Calculations on cubic intermetallic InAl2Sn [Fm-3m] (keeping the InGa2Sn lattice) with PBEsol yield a direction-averaged ω_p of 11.21 eV and a ⟨ρλ⟩ (orientational average) of 6.012 10⁻¹⁶ Ω m². With AM05, we obtain for In2AsN [P4/mmm] (remark: without LO-TO splitting) a highest Γ-point phonon frequency of 254 cm^-1. Calculations on rhombohedral intermetallic NiPt [R-3m] ((10-10) plane strained biaxially by +2.25%) with r2SCAN yield a net spin moment of 0.58 Bohr magnetons per atom. As measured, unstrained NiPt (disordered, Fm-3m) has a saturation moment per atom of 0.25 μB (disordered, vibrating sample magnetometer). Calculations on hexagonal lanthana [P-3m1] ((10-10)-plane biaxial strain: +2.4%, cell clamped out of plane) with HSE06 yield a theoretical E_gap of 5.16 eV. Measurements on unstrained La2O3 (P-3m1) find a band gap of 6.0 eV. Calculations on tetragonal NOClF4 [I4cm] (under an applied pressure of 1.5 GPa) with DSH yield a theoretical minimum direct band gap of 6.553 eV. With HSE06, we obtain for TiAgAl6 [P4/mmm] a volume of 16.2 Å^3/atom. Calculations on monoclinic Be2Ge2PBiAs2 [C2] with PBEsol yield a maximum phonon frequency at Γ (simulation cell) of 589.0 cm^-1 and an alloy formation enthalpy from the C2 parent compounds Be2Ge2PAs3 and Be2Ge2PBi3 of 19.28 meV atom⁻¹. Calculations on rhombohedral intermetallic Ba2Ag [R-3m] with HSEsol yield a theoretical E_gap of 0.00 eV. With HSE06, we obtain for tetragonal intermetallic ZrTa5Pt2 [P-4m2] a theoretical E_gap of 0.00 eV. With rVV10, we obtain for orthorhombic Zr2S3Te [Pmn2_1] (remark: without LO-TO splitting) a highest Γ-point phonon frequency of 305 cm^-1. With WC, we obtain for trigonal silver dicyanamide (sheared by +6.75% between the [0001] and [11-20] axes) a theoretical minimum direct band gap of 3.095 eV. Calculations on Mo2AlSb3 [P-4m2] with r2SCAN yield a volume of 19.6 Å^3/atom. Calculations on tetragonal cadmium tin selenide CdSn3Se4 [P4/mmm] with LDA yield an electronic density of states near the Fermi level (within about 0.2 eV) of 0.119 states/eV per atom. With r2SCAN, we obtain for monoclinic strontium calcium cadmium sulfide SrCaCdS3 [C2/c] a m_e* of 0.30 m_e. With r2SCAN, we obtain for tetragonal intermetallic Ba4MgSn [P4/mmm] (remark: without LO-TO splitting) a highest Γ-point phonon frequency of 161 cm^-1. Calculations on tetragonal silver zinc lead telluride Ag2ZnPbTe4 [I-4] with GAM yield a volume of 36.7 Å^3/atom. With HSE06, we obtain for rhombohedral In3Al2N3P2 [R3m] an E_f of -0.26 eV atom⁻¹. With r2SCAN, we obtain for hexagonal BaZnOTe [P6_3mc] a mass per unit volume of 5.548 g/cm3, an average nearest-neighbor distance of 2.273 angstrom, a lattice parameter along the a axis of 4.319 angstrom, a unit-cell parameter c of 12.83 angstrom and an average of the 3 shortest interatomic distances from the Ba site of 2.590 angstrom. With PBEsol, we obtain for hexagonal potassium antimonide (K3Sb) [P6_3/mmc] (remark: without LO-TO splitting) a highest Γ-point phonon frequency of 132 cm^-1. With MACE-MPA-0 (machine-learned potential), we obtain for tetragonal cobalt hafnium silicide Co2HfSi2 [I4/mmm] (sheared by +3.6% between the [100] and [001] axes) (remark: without LO-TO splitting) a highest Γ-point phonon frequency of 484 cm^-1. Calculations on β-TaNO [P21/c] with B3PW91 yield a theoretical minimum direct band gap of 3.674 eV. Experimentally, it has a smallest direct gap of 2.67 eV (powder, optical). With MACE-MPA-0 (machine-learned potential), we obtain for rhombohedral aluminum nickel arsenide Al2Ni3As [R-3m] a C44 of 34.21 GPa, a Hill-averaged Poisson ratio of 0.343, a longitudinal sound speed in the polycrystalline material of 5.498 km/s, a v_t (polycrystal) of 2.685 km/s and a Debye temperature from elastic constants of 381.4 K. With PBEsol, we obtain for tetragonal silver indium telluride (AgInTe2) [P-4m2] (remark: without LO-TO splitting) a highest Γ-point phonon frequency of 171 cm^-1. In experiments on AgInTe2 (I-42d), the highest zone-centre phonon is 168 cm⁻¹ (far-infrared reflectivity). With HSE06, we obtain for rhombohedral Sn2PAs [R3m] a theoretical minimum direct band gap of 1.752 eV.